HgZnS2 (P63mc), +2.4% uniaxial strain along [11-20] / DFT (r2SCAN) / average Poisson strain -0.793 %
O6Pb2SnTi (Pmm2) / DFT (PBE) / mh* (harmonic average over directions) 0.621 m_0
ordered Hf0.5Zr0.5S2, 2D sheet, uniaxially strained in-plane by +3%, normal to a shortest lattice vector / DFT (PBE) / electron affinity (EA) 5.21 eV
AlBa2OsSe6 (Fm-3m) / DFT (PBEsol) / average DOS within approximately ±0.2 eV of the Fermi level 1.001 states/eV per atom / modulus of rigidity (Hill average) 22.49 GPa / Young's modulus (Voigt–Reuss–Hill average) 60.73 GPa / C11 107.1 GPa / C12 47.69 GPa / C44 18.65 GPa
CZr (P63/mmc), starting from the NiAs-type structure / PET-OMat-S (machine-learned potential) / E − E_rocksalt 545.7 meV per atom
AlK8LiP4 (C2/m), biaxial ε∥ = +0.5%, (010) plane / DFT (PBE) (remark: doubtful: the gap is so narrow that the bands may be crossed or inverted) / calculated energy band gap 0.03 eV
Cs3BrI2 (I4/mmm), -0.75% biaxial strain in the (001) plane / DFT (PBEsol) / energy relative to the unstrained structure 0.583 meV per atom / avg. in-plane stress (+ = tension) -0.222 GPa
As3I3Sb4 (Cm), +4.5% axial strain in the [001] direction / PBE+D3(BJ) / average DOS within approximately ±0.2 eV of the Fermi level 0.199 states/eV per atom / energy relative to the unstrained structure 6.741 meV per atom / σ_uniaxial (tensile > 0) 1.698 GPa
3C-SiC (F-43m) / DFT (PBE) / energy per atom referenced to the R3m structure 0.51 meV per atom
Y3Sc4AlN8 (Pmmm) / PET-OMat-S (machine-learned potential) / volume 12.5 A^3/atom
HfTi (Cm) / DFT (PBE) (remark: doubtful: it includes the strain energy of another functional's geometry) / formation energy 0.06 eV atom⁻¹
marcasite-type As2Ru (Pnnm) / DFT (PBE) / volume 17.2 A^3/atom; vs measured: volume = 16.61 Å³/atom (diffraction)